DFT results

formula  space group  case  functional  formation energy [eV/atom]  measured
Cs1 S2 Sb1  P2₁/c  -  r2SCAN-L  -0.86  -
Fe2 O9 Se3  P6₃/m  -  r2SCAN0  -1.24  Fe2 O9 Se3 (phase not stated): formation enthalpy = -1706.2 kJ/mol (298 K)
merenskyite (PdTe₂)  -  -  HSE06, corrected for spin-orbit coupling  -0.38  formation enthalpy = -75.75 kJ/mol (298.15 K, solution calorimetry)
Ir1 Sn2  Fm3̄m  -  MACE-MPA-0 (a learned potential that was trained on PBE), at its own relaxed structure and not DFT's  -0.29  -
fluorite-type SrCl₂  Fm3̄m  geometry: r2SCAN-rVV10  RPA  -2.85  formation enthalpy = -828.9 kJ/mol (cubic, 298 K)
H3PO4  P21/c  -  PBE0  -1.60  formation enthalpy = -1279 kJ/mol, or -1.657 eV/atom (monoclinic)
Li2SO4·H2O  P21  -  revPBE+D3  -1.62  formation enthalpy = -411.57 kcal/mol for Li2SO4(H2O), or -1.7847 eV/atom (298 K)
P-phase NaNbO₃  -  -  BLYP  -2.66  formation enthalpy = -1299 kJ/mol (orthorhombic perovskite, powder, 298 K, oxide melt solution calorimetry with thermochemical cycle)
Fe1 Ge3 K2 Se8  P2₁  -  hybrid DFT (HSE06)  -0.69  -
LiGaSe2  Pna21  -  DFT (PBEsol)  -0.88  -
Na2 O4 W1  Fd3̄m  structure relaxed at the r²SCAN level  RPA  -2.29  formation enthalpy = -370.2 kcal/mol (298 K)
rock-salt RbI  -  -  MS2  -1.58  formation enthalpy = -328.4 kJ/mol (298 K)